Computed values

Formula; Space group; Case; measured; Theory; Result
WO2Cl2 (tungsten dichloride dioxide); Pmc21, No. 26; biaxially strained by -3% in the (100) plane; unstrained WO2Cl2 (Cc): band gap 2.8 eV (UV-vis diffuse reflectance); DFT-HSE06; calculated smallest direct gap 2.594 eV
TlCdRhCl6; P312; +0.5% biaxial strain in the (10-10) plane; -; GW (G0W0 from PBEsol); calculated smallest direct gap 3.358 eV
BiTlF6; R-3; +1.2% biaxial strain in the (10-10) plane; -; DFT-HSE06; calculated smallest direct gap 4.308 eV
Ga2MgS3Se; P1, No. 1; -; -; DFT-HSE06; "calculated smallest direct gap 3.540 eV; hole mass (harmonic mean over directions) 0.634 m_e; shear modulus (Hill average) 22.77 GPa; Young's modulus (Hill average) 57.52 GPa; Poisson's ratio (Hill average) 0.263; longitudinal speed of sound in a polycrystal 4.527 km/s"
gamma-tellurium dioxide; -; [100] axis strained uniaxially by -2.4%; unstrained TeO2 (alpha-TeO2 (paratellurite), P41212): smallest direct gap 3.79 eV (powder, diffuse reflectance spectroscopy); DFT-HSE06; calculated smallest direct gap 4.462 eV
AuI2Na; P63/mmc, No. 194; -; -; DFT-HSE06; calculated smallest direct gap 3.628 eV
Al3GaIn2Sb6; P3m1, No. 156; -; -; DFT-HSE06; calculated smallest direct gap 0.598 eV
HgSe3TeZn3; R3m, No. 160; -; -; r2SCAN+rVV10; calculated smallest direct gap 0.559 eV